Simulation summary

[r2SCAN] Mg2VB5 (170) surface [#63]: surface energy = 2.03 J/m²
[r²SCAN+rVV10] CeBiOS2 [#129]: volume = 21.7 Å³ per atom
[the study of a defect (r²SCAN+rVV10, against HSE06's band edges)] Zn3BeTe4 [#156], interstitial H atom (H_i): defect's formation energy in mid-gap, under the growth that favours it = 0.90 eV
[r2SCAN] LuTi4C2O4 [#10]: volume = 11.2 Å³ per atom
[r²SCAN+U] Ba3Ni6V2O8(AsO4)4 [#1]: bulk modulus = 71 GPa
[the study of a defect in HSE06 (with r²SCAN+rVV10's lattice and size correction)] LuAl3Te6 [#163], Te-site Br (Br_Te): Br's donor level below the conduction-band bottom, by HSE06 = 0.50 eV, defect's acceptor level by HSE06, above the valence-band top = 2.09 eV, defect's deepest level by HSE06, from the nearer band edge = 0.50 eV
[r2SCAN] HfNbC2 [#166], isolated Cu impurity: heat of solution of Cu = 2.91 eV, heat of solution of Cu at saturation = 2.91 eV, change of volume by one atom of Cu = 8.8 Å³, excess of the heat at saturation over that from the element = 0.00 eV
[r2SCAN] ordered Na0.75Li0.25CO2 (11-1) surface [#1]: surface energy = 0.32 J/m²
[HSE06] Ag3RhS3 [#167]: calculated least direct gap = 1.85 eV, calculated band gap with spin-orbit coupling = 1.45 eV, density = 5.86 g/cm³, energy above competing phases = 54 meV/atom
[r2SCAN] CaYbNi4 [#216], interstitial H atom (H_i): binding energy of one added H atom = 0.32 eV, volume that one added H atom takes up = 5.7 Å³, change of the cell's net moment with one H atom added = 0.39 μB
[a calculation of effective masses (r²SCAN on HSE06's structure, without spin-orbit coupling)] BN [#160]: holes' distance to the next band at their edge = 0.00 eV
[r²SCAN+rVV10] Na2Sr3LaCuZn4Si5 [R3m]: bulk modulus = 45 GPa
[r2SCAN] Hf4GaSn2N2 [#194]: density = 10.76 g/cm³, energy above competing phases = 132 meV/atom, cohesive energy = 5.89 eV/atom, states at Fermi level = 0.39 per eV per atom
[r2SCAN] V9Te8 [#156]: energy of formation = -0.46 eV per atom
[r²SCAN+rVV10] Na3TaSe4 (110) surface [#217]: ionization potential = 4.65 eV
[OFR2] Hf2Ti2RuIr3 [Amm2]: volume = 16.1 Å³ per atom
[r2SCAN] Zn3CoSe4 [P-4m2]: bulk modulus = 65 GPa
[the study of doping limits (r²SCAN+rVV10, against HSE06's band edges)] NaBeP [P63/mmc]: p-type doping limit above the valence-band top = -0.38 eV, n-type doping limit below the conduction-band bottom = -0.60 eV
[r2SCAN] Rh5IrSe8 [#3]: bulk modulus = 134 GPa
[HSE06] Si5O(PO4)6 [#148]: calculated band gap = 7.89 eV
[r2SCAN] GeS2 (112) surface [#122]: surface energy = 0.45 J/m²
[r²SCAN+rVV10] CsSi [P-43n]: density = 3.52 g/cm³, energy above competing phases = -187 meV/atom, cohesive energy = 2.99 eV/atom
[r2SCAN] Fe2MnSi [Fm-3m]: density = 7.49 g/cm³, energy above competing phases = 85 meV/atom, cohesive energy = 4.49 eV/atom, states at Fermi level = 0.58 per eV per atom
[r²SCAN+rVV10] SrPbTe2 [#164]: volume = 35.7 Å³ per atom
[r2SCAN] rhombohedral LaNiO3 (11-20) surface: work function = 5.71 eV
[band alignment (HSE06, as a correction to r²SCAN+rVV10)] gamma-In2Se3 (11-20) surface [#169] (remark: a learned potential puts a cut that couldn't be used 0.11 J/m² lower): margin for making hydrogen at pH 7 by HSE06 = -0.32 eV, margin for making oxygen at pH 7 by HSE06 = 1.06 eV, limiting margin for splitting neutral water by HSE06 at the most stable face = -0.32 eV
[r2SCAN] ScFeGe [#189]: largest atomic moment = 2.79 μB, magnetisation = 0.00 T, size of the spin polarisation at Fermi level = 0.00 %, lead of parallel spins over the best other order = -9.1 meV per magnetic atom [experiment: ordered moment 0.53 μB (hexagonal Fe2P-type, single crystal, for Fe, 4 K, single-crystal neutron diffraction)]
[HSE06] CsRbPt [#194]: calculated least direct gap = 2.52 eV
[r²SCAN+rVV10] Na3SeS2 (11-20) surface [#189]: surface energy = 0.40 J/m²
[r2SCAN] Ti2Co2SnSb [P-4m2]: shear modulus = 55 GPa, Young's modulus = 146 GPa
[r2SCAN] Mo3IrPtB3 [R3m]: calculated band gap = 0.00 eV
[HSE06] KNdTe2 [#166] (remark: 4f levels left out): calculated least direct gap = 2.74 eV, calculated band gap with spin-orbit coupling = 1.63 eV